First-principles data

[MACE-MPA-0 (machine-learned potential)] In4SbPBi2 (space group I-4): frequency of the lowest Γ-point optical mode (negative values denote imaginary frequencies) = 34.97 cm-1
[MACE-MPA-0 (machine-learned potential)] delafossite AgInO2 (space group R-3m), +1% uniaxial strain along [11-20]: frequency of the lowest Γ-point optical mode (negative values denote imaginary frequencies) = 74.28 cm-1
[rVV10] HfZr2S2Se4 (space group P3m1), +1.5% biaxial strain in the (0001) plane, other dimensions held: frequency of the lowest Γ-point optical mode (negative values denote imaginary frequencies) = 18.88 cm-1
[N12] trigonal Mn2RuC6As6 (space group P-31m): frequency of the lowest Γ-point optical mode (negative values denote imaginary frequencies) = 25.03 cm-1
[PBEsol] cubic cesium silver bismuth bromide, P = 2 GPa: frequency of the lowest Γ-point optical mode (negative values denote imaginary frequencies) = -25.62 cm-1
[PBEsol] orthorhombic Al3GaC2O2 (space group Fmm2), uniaxial [010] strain of +1.6%, laterally clamped: frequency of the lowest Γ-point optical mode (negative values denote imaginary frequencies) = 154.9 cm-1
[SevenNet-0 (machine-learned potential)] cubic Pd-Au-Sn compound PdAuSn (space group F-43m): frequency of the lowest Γ-point optical mode (negative values denote imaginary frequencies) = 76.45 cm-1
[PET-OMAD-S+D3(BJ) (machine-learned potential)] Li2Nb2Se3S (space group P3m1), +1.5% uniaxial strain along [11-20]: frequency of the lowest Γ-point optical mode (negative values denote imaginary frequencies) = 55.43 cm-1
[PET-OMAD-S (machine-learned potential)] HfW (space group Fd-3m): frequency of the lowest Γ-point optical mode (negative values denote imaginary frequencies) = 108.7 cm-1
[PBEsol] cubic ordered Hf0.5Zr0.5Rh2 (space group F-43m): frequency of the lowest Γ-point optical mode (negative values denote imaginary frequencies) = -93.63 cm-1
[PBEsol] beta-germanium nitride (space group P6_3/m), P = 5 GPa: frequency of the lowest Γ-point optical mode (negative values denote imaginary frequencies) = 105.1 cm-1, mean electronic dielectric constant ε_∞ = 5.077, mean long-wavelength refractive index = 2.253, birefringence Δn (n_e − n_o) = 0.028; vs measured: Ge3N4 (Fd-3m) at ambient pressure: refractive index 2.4 (Brillouin scattering combined with laser ultrasonics)
[r²SCAN] rhombohedral PbSnO3 (lead metastannate) (space group R-3c): frequency of the lowest Γ-point optical mode (negative values denote imaginary frequencies) = -65.17 cm-1, mean electronic dielectric constant ε_∞ = 5.593, mean long-wavelength refractive index = 2.365, birefringence Δn (n_e − n_o) = -0.029
[SevenNet-l3i5 (machine-learned potential)] monoclinic Sr2ThLi2Te5 (strontium thorium lithium telluride) (space group C2/m): frequency of the lowest Γ-point optical mode (negative values denote imaginary frequencies) = 35.49 cm-1
[PBEsol] hexagonal diamond silicon, uniaxial [0001] strain of +1%, laterally clamped: frequency of the lowest Γ-point optical mode (negative values denote imaginary frequencies) = 98.62 cm-1
[PET-MAD-S 1.6+D3(BJ) (machine-learned potential)] InGa2Al3Sb6 (space group P3m1), +2% biaxial strain in the (11-20) plane, other dimensions held: frequency of the lowest Γ-point optical mode (negative values denote imaginary frequencies) = 27.79 cm-1
[PBEsol] orthorhombic Cu-Zn-Al compound Cu3Zn2Al (space group Cmmm): frequency of the lowest Γ-point optical mode (negative values denote imaginary frequencies) = 31.77 cm-1